{"compound": "full-Heusler SnTiPd₂", "method": "rVV10", "net moment [μB/atom]": 0.00}
{"compound": "CrSb2", "space_group": "Pnnm", "method": "GGA-PBEsol", "remark": "in its own antiferromagnetic order", "net moment [μB/atom]": 0.00, "observed": "CrSb2 (I4/mcm): saturation moment per atom 0.4 μB (saturation moment)"}
{"compound": "Al₂₀V₂La", "space_group": "Fd-3m", "method": "rVV10", "net moment [μB/atom]": 0.00}
{"compound": "spinel Rh₂CuS₄", "method": "OFR2", "net moment [μB/atom]": 0.00}